LDA run on CuPt-ordered InGaSb2, -2% biaxial strain in the (0001) plane (remark: without LO-TO splitting) finished: highest zone-center phonon frequency = 217 cm⁻¹
PET-OMAD-S (machine-learned potential) run on AgCuAl2 [P2/m], +2.4% biaxial strain in the (001) plane (remark: without LO-TO splitting) finished: highest zone-center phonon frequency = 361 cm⁻¹
r2SCAN run on CaCd2Sb2 [P-3m1], on the lattice of CaMn2Sb2 (remark: without LO-TO splitting) finished: highest zone-center phonon frequency = 191 cm⁻¹
PBE run on rock-salt BaO [Fm-3m] (remark: without LO-TO splitting) finished: highest zone-center phonon frequency = 73 cm⁻¹ [measured: highest zone-centre phonon = 146 cm⁻¹ (infrared TO mode)]